formula, space group, case, functional, result, measured
fluorite-type CoSi2, -, -, DFT-PBEsol, length of lattice vector a 5.311 angstrom; mass per unit volume 5.103 g cm⁻³; mean NN distance 2.300 angstrom; smallest first-neighbour distance of silicon 2.300 angstrom; longest Si–X distance (X = first-shell neighbor) 2.300 angstrom, "a = 5.37 Å (CaF2 type), density = 4.94 g/cm³ (fluorite, pycnometry)"
MoSiC2, P-4m2, -, DFT-PBE, length of lattice vector a 3.146 angstrom; c-axis length 4.806 angstrom; mass per unit volume 5.170 g cm⁻³; mean NN distance 1.950 angstrom, -
Sn4AuIn4Cu, C2, -0.75% biaxial strain in the (001) plane, DFT-PBEsol, length of lattice vector a 6.413 angstrom; length of lattice vector b 11.57 angstrom; c-axis length 6.319 angstrom; mass per unit volume 8.463 g cm⁻³; mean NN distance 2.743 angstrom; smallest first-neighbour distance of gold 2.813 angstrom, -
GaAgSeTe, Cm, -1.6% uniaxial strain along [001], DFT-r2SCAN, length of lattice vector a 11.83 angstrom; length of lattice vector b 3.973 angstrom; c-axis length 4.143 angstrom; mass per unit volume 6.853 g cm⁻³; mean NN distance 2.630 angstrom; smallest first-neighbour distance of tellurium 2.781 angstrom, -
Fe3Rh3AsP2, Pm, +1.5% uniaxial strain along [010], DFT-PBE, length of lattice vector a 6.050 angstrom; length of lattice vector b 3.599 angstrom; c-axis length 6.071 angstrom; mass per unit volume 8.655 g cm⁻³; mean NN distance 2.330 angstrom; smallest first-neighbour distance of arsenic 2.297 angstrom, -
CuTa, R-3m, -, DFT-r2SCAN, length of lattice vector a 2.781 angstrom; c-axis length 13.77 angstrom; mass per unit volume 13.21 g cm⁻³; mean NN distance 2.781 angstrom; shortest Cu nearest-neighbor distance 2.781 angstrom, -
Sc2GaAlO6, P-6m2, +1.6% uniaxial strain along [0001], DFT-PBEsol, length of lattice vector a 3.239 angstrom; c-axis length 11.79 angstrom; mass per unit volume 4.378 g cm⁻³; mean NN distance 1.947 angstrom; smallest first-neighbour distance of gallium 1.870 angstrom; longest Ga–X distance (X = first-shell neighbor) 1.992 angstrom, -
SnO, Pmn2_1, -2% biaxial strain in the (010) plane, r2SCAN+rVV10, length of lattice vector a 3.237 angstrom; length of lattice vector b 5.800 angstrom; c-axis length 3.920 angstrom; mass per unit volume 6.079 g cm⁻³; mean NN distance 2.121 angstrom; smallest first-neighbour distance of tin 2.121 angstrom, "unstrained SnO (tP4, P4/nmm): density = 6.45 g/cm³"
Ti2HfC3, C2/m, +2% uniaxial strain along [100], DFT-PBE, length of lattice vector a 10.64 angstrom; length of lattice vector b 3.140 angstrom; c-axis length 8.911 angstrom; mass per unit volume 7.684 g cm⁻³; mean NN distance 2.194 angstrom; smallest first-neighbour distance of titanium 2.151 angstrom, -
ordered Zr0.5Ti0.5Ge, Pmma, +2% biaxial strain in the (001) plane, DFT-PBEsol, length of lattice vector a 7.741 angstrom; length of lattice vector b 3.897 angstrom; c-axis length 4.577 angstrom; mass per unit volume 6.839 g cm⁻³; mean NN distance 2.746 angstrom; smallest first-neighbour distance of titanium 2.746 angstrom, -
TiV2W3N6, Imm2, -, DFT-r2SCAN, length of lattice vector a 5.514 angstrom; length of lattice vector b 8.498 angstrom; c-axis length 4.896 angstrom; mass per unit volume 11.37 g cm⁻³; mean NN distance 2.122 angstrom; smallest first-neighbour distance of tungsten 2.121 angstrom, -
Al2GaBN4, P3m1, at 3 GPa, DFT-PBEsol, length of lattice vector a 3.000 angstrom; c-axis length 9.726 angstrom; mass per unit volume 4.175 g cm⁻³; mean NN distance 1.764 angstrom; smallest first-neighbour distance of gallium 1.885 angstrom; longest Ga–X distance (X = first-shell neighbor) 1.925 angstrom, -
ZnBaOSe, Pm, +1.5% biaxial strain in the (001) plane, DFT-PBE, length of lattice vector a 7.331 angstrom; length of lattice vector b 3.900 angstrom; c-axis length 13.15 angstrom; mass per unit volume 5.261 g cm⁻³; mean NN distance 2.270 angstrom; smallest first-neighbour distance of zinc 1.882 angstrom, -
ScTiN2, Pmmn, +1% uniaxial strain along [010], DFT-PBE, length of lattice vector a 3.075 angstrom; length of lattice vector b 4.426 angstrom; c-axis length 6.186 angstrom; mass per unit volume 4.768 g cm⁻³; mean NN distance 2.151 angstrom; smallest first-neighbour distance of scandium 2.209 angstrom, -
AlCuPt2, P4/mmm, -1.5% uniaxial strain along [110], DFT (LDA), length of lattice vector a 3.895 angstrom; c-axis length 3.509 angstrom; mass per unit volume 14.99 g cm⁻³; mean NN distance 2.621 angstrom; smallest first-neighbour distance of platinum 2.621 angstrom; longest Pt–X distance (X = first-shell neighbor) 2.774 angstrom, -
SiSn, C2/c, +1% biaxial strain in the (001) plane, DFT-PBE, length of lattice vector a 8.666 angstrom; length of lattice vector b 8.662 angstrom; c-axis length 7.274 angstrom; mass per unit volume 4.394 g cm⁻³; mean NN distance 2.514 angstrom; smallest first-neighbour distance of silicon 2.392 angstrom, -
NbTiPb2O6, P4/mmm, at 5 GPa, DFT-PBE, length of lattice vector a 5.636 angstrom; c-axis length 4.007 angstrom; mass per unit volume 8.495 g cm⁻³; mean NN distance 2.156 angstrom; smallest first-neighbour distance of lead 2.818 angstrom; longest Pb–X distance (X = first-shell neighbor) 2.826 angstrom, -
Ag3Cu3Sn2, Pm, -1% biaxial strain in the (001) plane, DFT-PBEsol, length of lattice vector a 4.802 angstrom; length of lattice vector b 4.444 angstrom; c-axis length 5.988 angstrom; mass per unit volume 9.767 g cm⁻³; mean NN distance 2.714 angstrom; smallest first-neighbour distance of copper 2.688 angstrom, -
ordered W0.5Mo0.5S1.5Se0.5, P3m1, at 3 GPa, PBE+D3(BJ), length of lattice vector a 3.154 angstrom; c-axis length 11.91 angstrom; mass per unit volume 7.362 g cm⁻³; mean NN distance 2.415 angstrom; smallest first-neighbour distance of molybdenum 2.386 angstrom; longest Mo–X distance (X = first-shell neighbor) 2.509 angstrom, -
Cs2Li2SiO4, P-1, -3.6% biaxial strain in the (100) plane, DFT-PBE, length of lattice vector a 5.723 angstrom; length of lattice vector b 5.594 angstrom; c-axis length 9.175 angstrom; mass per unit volume 4.327 g cm⁻³; mean NN distance 2.007 angstrom; smallest first-neighbour distance of oxygen 1.634 angstrom, "Cs2Li2SiO4 (P-1): a = 5.581 Å (powder, Guinier-Simon X-ray diffraction, on the paper's own axes)"
GaAlN2, P3m1, -1.5% biaxial strain in the (0001) plane, DFT-PBE, length of lattice vector a 3.125 angstrom; c-axis length 20.70 angstrom; mass per unit volume 4.733 g cm⁻³; mean NN distance 1.913 angstrom; smallest first-neighbour distance of gallium 1.929 angstrom; longest Ga–X distance (X = first-shell neighbor) 1.980 angstrom, -
Tl3ClBr2, P-6m2, -, DFT-PBE, length of lattice vector a 4.586 angstrom; c-axis length 12.28 angstrom; mass per unit volume 6.003 g cm⁻³; mean NN distance 3.329 angstrom; smallest first-neighbour distance of chlorine 3.282 angstrom; longest Cl–X distance (X = first-shell neighbor) 3.282 angstrom, -
Sc2Sb2S3Se3, R3m, at 1 GPa, PBE+D3(BJ), length of lattice vector a 3.829 angstrom; c-axis length 54.12 angstrom; mass per unit volume 4.832 g cm⁻³; mean NN distance 2.630 angstrom; mean Sc-site bond distance (CN = 6) 2.673 angstrom, -
Al6PAs5, P3m1, -, DFT (LDA), length of lattice vector a 3.968 angstrom; c-axis length 19.43 angstrom; mass per unit volume 3.556 g cm⁻³; mean NN distance 2.420 angstrom, -
ordered Al0.75Ga0.25N, Pm-3m, at 8 GPa, DFT-PBEsol, length of lattice vector a 4.058 angstrom; mass per unit volume 5.137 g cm⁻³; mean NN distance 2.029 angstrom; smallest first-neighbour distance of aluminum 2.029 angstrom; longest Al–X distance (X = first-shell neighbor) 2.029 angstrom; volume change -2.904 %, -
ordered In0.8Ga0.2Sb, I-4m2, -, DFT-PBE, length of lattice vector a 4.638 angstrom; c-axis length 32.71 angstrom; mass per unit volume 5.369 g cm⁻³; mean NN distance 2.826 angstrom, -
ordered YTa0.5Nb0.5O4, P2, +1.5% uniaxial strain along [010], DFT-PBE, length of lattice vector a 5.128 angstrom; length of lattice vector b 5.591 angstrom; c-axis length 5.317 angstrom; mass per unit volume 6.350 g cm⁻³; mean NN distance 1.984 angstrom; smallest first-neighbour distance of niobium 1.864 angstrom, -
SiC3, Imm2, +3% uniaxial strain along [100], DFT-PBEsol, length of lattice vector a 2.862 angstrom; length of lattice vector b 9.414 angstrom; c-axis length 4.899 angstrom; mass per unit volume 3.227 g cm⁻³; mean NN distance 1.627 angstrom; smallest first-neighbour distance of silicon 1.849 angstrom, -
CuInAsCl, I212121, +2.4% biaxial strain in the (001) plane, DFT-PBEsol, length of lattice vector a 5.983 angstrom; length of lattice vector b 6.243 angstrom; c-axis length 10.42 angstrom; mass per unit volume 4.926 g cm⁻³; mean NN distance 2.425 angstrom; smallest first-neighbour distance of copper 2.332 angstrom, -
Mg2ZnO3, Immm, -2% biaxial strain in the (010) plane, DFT-PBE, length of lattice vector a 2.968 angstrom; length of lattice vector b 4.353 angstrom; c-axis length 8.891 angstrom; mass per unit volume 4.683 g cm⁻³; mean NN distance 2.087 angstrom; smallest first-neighbour distance of oxygen 2.077 angstrom, -
KIn2CrF10, Pmma, -, PBE+U, length of lattice vector a 7.921 angstrom; length of lattice vector b 7.779 angstrom; c-axis length 6.615 angstrom, -
Os2CsS6, Fd-3m, -, DFT-PBE, length of lattice vector a 12.16 angstrom; mass per unit volume 5.210 g cm⁻³; mean NN distance 2.487 angstrom, -